hexagonal zirconium rhenium sulfide (ZrReS₄) (space group P-6m2, no. 187), biaxial ε_∥ = +1%, (0001) plane
functional: vdW-DF
computed band gap: 0.00 eV

Cd3S2Se (space group Cm)
functional: r2SCAN
mean distance from the Cd site to its 4 nearest neighbours: 2.586 Å

Y2Co3Al9 (space group Cmcm)
functional: PBE
lattice constant a: 12.73 Å
lattice constant b: 7.461 Å
lattice constant c: 9.326 Å
experiment: a = 12.74, b = 7.463, c = 9.321 Å (diffraction, on the paper's own axes)

low quartz (silicon(IV) oxide), biaxial ε_∥ = +2%, (0001) plane
functional: rev-vdW-DF2
computed band gap: 6.12 eV
experiment: unstrained SiO2 (quartz, P3121): band gap 9.0 eV (approximate)